Calculated properties

r2SCAN meta-GGA gives Ag₈Se (Cmmm) a compression modulus of 87 GPa.
r²SCAN+U gives KCuNb₃O₉ (Pnc2) a compression modulus of 145 GPa.
r2SCAN meta-GGA gives Ga₄SnO₇ (Pmn2₁) a compression modulus of 43 GPa.
r²SCAN+rVV10 predicts that ZnInSbSe (R3m) has a compression modulus of 50 GPa.
r²SCAN+U predicts that popovite (Cu₅O₂(AsO₄)₂) has a compression modulus of 68 GPa.
r2SCAN meta-GGA gives Hf₄TaOs₅ (P4/mmm) a compression modulus of 248 GPa.
r²SCAN+rVV10 predicts that K2NiF4-type dibarium stannate has a compression modulus of 115 GPa.
r2SCAN meta-GGA gives rhombohedral Th₂Fe₇ a compression modulus of 116 GPa.
r²SCAN+U gives Mn23FeO32 (P-1) a compression modulus of 145 GPa.
r2SCAN meta-GGA predicts that Mg₃Te₂Se (Cc) has a compression modulus of 41 GPa.
r2SCAN meta-GGA gives wurtzite InP (P63mc) a compression modulus of 68 GPa. Experiment gives InP (F-43m) a bulk modulus of 72.5 GPa.
r2SCAN meta-GGA predicts that SnMoO₂ (C2/m) has a compression modulus of 110 GPa.
r2SCAN meta-GGA predicts that V3Fe (Fm-3m) has a compression modulus of 131 GPa.
r²SCAN+rVV10 gives ZrTaTe₄ (P3̄m1) a compression modulus of 31 GPa.
r2SCAN meta-GGA predicts that zinc-blende indium monoantimonide (F4̄3m) has a compression modulus of 44 GPa. When it is measured, the bulk modulus is 45.6 GPa (zincblende, ultrasonic).
r2SCAN meta-GGA gives MgIn2SnN4 (I-42m) a compression modulus of 136 GPa.
DFT (PBEsol) gives AuGa (Pnma) a compression modulus of 108 GPa.
r²SCAN+rVV10 gives zircon-type NbBO₄ a compression modulus of 286 GPa.
DFT (PBEsol) gives hexagonal yttrium manganate (P6₃cm) a compression modulus of 165 GPa.
r²SCAN+rVV10 gives BiSbTeSe₂ (R3m) a compression modulus of 34 GPa. Experiment gives BiSbTeSe2 (alloy, R-3m) a bulk modulus of 46.5 GPa (high-pressure X-ray diffraction).
r2SCAN meta-GGA gives W (Im-3m) a compression modulus of 322 GPa. Experiment gives it a bulk modulus of 308 GPa (bcc).
r2SCAN meta-GGA predicts that Ba3RuO6 (R-3) has a compression modulus of 82 GPa.
r2SCAN meta-GGA gives Tb11Rh4Cd9 (Cmmm) a compression modulus of 69 GPa.
r2SCAN meta-GGA gives Sc₃PtGe₃ (C2/m) a compression modulus of 113 GPa.
r2SCAN meta-GGA gives FeCo₈ (I4/mmm) a compression modulus of 205 GPa.
r²SCAN+U predicts that CoGa2O4 (Fd-3m) has a compression modulus of 197 GPa.
r2SCAN meta-GGA gives FeAl (iron monoaluminide) (P4/mmm) a compression modulus of 110 GPa. Experiment gives FeAl (Pm-3m) a bulk modulus of 138 GPa (298 K, isothermal).
r2SCAN meta-GGA gives Sr2Sc2O5 (Ima2) a compression modulus of 115 GPa.
r2SCAN meta-GGA gives K₂HfTeO₆ (R3) (no spin) a compression modulus of 73 GPa.
r2SCAN meta-GGA gives LaMn2Ge2 (I4/mmm) a compression modulus of 79 GPa.
r2SCAN meta-GGA predicts that FePt5 (Cmmm) has a compression modulus of 253 GPa.
r²SCAN+rVV10 gives NaGeSbTe₃ (P3m1) a compression modulus of 37 GPa.